At the r2SCAN+rVV10 level, ordered Hg0.5Cd0.25Zn0.25Br2 (R3m) shows a volume of 28.1 Å³/atom. According to HSE06+D3, Cu2CdGeTe2Se2 (C2) has a volume of 24.7 Å³/atom. At the DFT (r2SCAN) level, Sr4TaO6 (P4/mmm) shows a volume of 16.0 Å³/atom. At the DFT (r2SCAN) level, MgTi3N4 (Pm-3m) shows a volume of 9.5 Å³/atom. According to r2SCAN+rVV10, HfTa4As5 (I41) has a volume of 17.6 Å³/atom. At the hybrid DFT (HSE06) level, CaTh2O5 (P21/c) shows a volume of 14.8 Å³/atom. According to DFT (r2SCAN), Chevrel-phase SrMo6S8 has a volume of 19.4 Å³/atom. In experiments on it, the volume is 18.84 Å³/atom (diffraction). According to r2SCAN+rVV10, LaTiSiO4N (Cc) has a volume of 12.3 Å³/atom. At the r2SCAN+D4 level, Si2O (P63/mmc) shows a volume of 17.6 Å³/atom. At the DFT (r2SCAN) level, Li2Ba4SrGa2P4H2S2 (Imm2) shows a volume of 21.9 Å³/atom. According to r2SCAN+U, La3MoO6 (R-3) has a volume of 16.5 Å³/atom. At the r2SCAN+U level, Cs2Ni2W3O12 (C2/c) shows a volume of 17.8 Å³/atom. According to DFT (r2SCAN), Na2LaAlS4 (I-42m) has a volume of 23.2 Å³/atom. According to DFT (r2SCAN), Lu2HfZrAuTl3 (P4mm) has a volume of 22.8 Å³/atom. According to DFT (r2SCAN), Mg2AlO2(BO3) (Pbam) has a volume of 8.9 Å³/atom. At the DFT (r2SCAN) level, ordered AgIn0.5Al0.5Se2 (I-4) shows a volume of 26.3 Å³/atom. At the DFT (r2SCAN) level, RuOs3 (P63/mmc) shows a volume of 13.9 Å³/atom. At the DFT (PBEsol) level, Ti2TaVC4 (P63/mmc) shows a volume of 9.8 Å³/atom. According to DFT (r2SCAN), SrS2O6 (R-3) has a volume of 13.5 Å³/atom. At the r2SCAN+U level, Nb4VO5 (P4mm) shows a volume of 12.2 Å³/atom. At the DFT (r2SCAN) level, PrNiIn4 (Cmcm) shows a volume of 22.6 Å³/atom. At the DFT (r2SCAN) level, Na4YSb3Se8 (R-3m) shows a volume of 25.8 Å³/atom. At the r2SCAN+rVV10 level, NaIn2S3 (Immm) shows a volume of 20.8 Å³/atom. According to r2SCAN+rVV10, MgH2 (P-3m1) has a volume of 11.1 Å³/atom. As measured, MgH2 (P42/mnm) has a volume of 10.27 Å³/atom (diffraction). According to HSEsol, MgAl4Te7 (P21) has a volume of 30.5 Å³/atom. At the r2SCAN+rVV10 level, Zn3SiP2Se2 (P-4m2) shows a volume of 20.5 Å³/atom. According to hybrid DFT (HSE06), La2GaAlO6 (R-3) has a volume of 11.3 Å³/atom. At the DFT (r2SCAN) level, Hf3Sn (P63/mmc) shows a volume of 21.5 Å³/atom. At the DFT (PBEsol) level, Ca3B7C13 (Pmm2) shows a volume of 11.4 Å³/atom. At the rev-vdW-DF2 level, KSnS2 (P63/mmc) shows a volume of 25.4 Å³/atom. Measurements on KSnS2 (R-3m) find a volume of 24.89 Å³/atom (diffraction). According to DFT (r2SCAN), Ca3LaIr (P4/mmm) has a volume of 36.8 Å³/atom. According to DFT (r2SCAN), Ba9Sn5Br16 (Pmn21) has a volume of 34.1 Å³/atom.